Simulation summary

Formula & Space group & Case & Method & Remark & net spin moment [μB/atom] & expt. \\
\hline
Heusler MnCo$_2$Sn & - & +1.5% isotropic strain within the (111) plane & LDA & - & 1.25 & unstrained MnCo2Sn (Fm-3m): saturation moment per atom = 1.258 μB (5 K, SQUID magnetometry) \\
Mn$_4$N & Pm$\bar{3}$m, #221 & uniaxial strain ε = +0.8% along [111] & PBEsol & doubtful & 0.30 & unstrained Mn4N (Pm-3m): saturation moment per atom = 0.192 μB (0 K) \\
VGaF3 & Pm-3m & -2% biaxial strain in the (001) plane & PBEsol & - & 0.00 & - \\
Co3Cu8 & C2/m & - & PBEsol & - & 0.44 & - \\